Simulation summary

With DFT-PBEsol, we obtain for TiMo₂Pt (F4̄3m, No. 216) a frequency of the lowest Γ-point optical mode (negative values denote imaginary frequencies) of 117.2 cm⁻¹. With DFT-HSE06, we obtain for La₂CSe (P6₃/mmc, No. 194) a me* of 0.26 mₑ. With r²SCAN+D3(BJ), we obtain for CH₅NO₂ (Pc, No. 7) (at 3 GPa) (remark: without LO-TO splitting) an ω_max(Γ) of 3303 cm⁻¹. Calculations on IrIn2 (I4/mcm) with DFT-PBEsol (remark: doubtful) yield a density of electronic states g(E) within roughly 0.2 eV on either side of the Fermi level of 0.533 states/eV per atom. Calculations on Nb₃PtN (Pmmm, No. 47) with r²SCAN+SOC yield a density of electronic states g(E) within roughly 0.2 eV on either side of the Fermi level of 0.713 states/eV per atom. With DFT-r2SCAN, we obtain for NiWS₄ (P2/c, No. 13) (remark: without LO-TO splitting) an ω_max(Γ) of 427 cm⁻¹. Calculations on Cs2Au2ZrS3Se (P1) with DFT-HSE06 yield a computed bandgap of 2.25 eV. Calculations on MgGa2HfO6 (R3) with MACE-MPA-0 (machine-learned potential) (remark: without LO-TO splitting) yield an ω_max(Γ) of 659 cm⁻¹. With r²SCAN+D3(BJ)-ATM, we obtain for LiCaCl₃ (R3c, No. 161) a harmonic mean of the directional hole effective masses of 1.398 mₑ. Calculations on ZnGeAs2 (R3m) (on the lattice of ZnSnAs2) with DFT-PBEsol (remark: doubtful) yield an orientationally averaged unscreened plasma frequency of 2.082 eV and a bare in-plane plasma frequency ωp,ab of 2.197 eV. With DFT-PBEsol, we obtain for cristobalite-type aluminium phosphate (I4̄, No. 82) (+1.5% uniaxial strain along [100]) a strain-induced change in total energy of 0.144 meV per atom and a uniaxial stress (+ tensile, − compressive) of 0.692 GPa. With PBE0, we obtain for molybdenum trifluoride (R3̄c, No. 167) (remark: not the ground state) an atomic volume of 14.9 Å³/atom. As measured, MoF3 (R-3c) has a volume of 14.10 Å³/atom (diffraction). With mBJ, we obtain for rock-salt quicklime (-1% biaxial strain in the (110) plane) a computed min. direct gap of 5.545 eV. When unstrained CaO (Fm-3m) is measured, the smallest direct gap is 7.08 eV (assigned to Γ though others put the least direct gap at X, at an unstated temperature). Calculations on Ti₂Ru₃P₂ (R3m, No. 160) with DFT-HSE06 yield a computed min. direct gap of 1.436 eV. With DFT-r2SCAN, we obtain for BaSrCa2O8 (C2/m) an E_f of -2.06 eV per atom. Calculations on SrHfPtAs₂ (I4̄m2, No. 119) with vdW-DF-cx yield an atomic volume of 22.1 Å³/atom.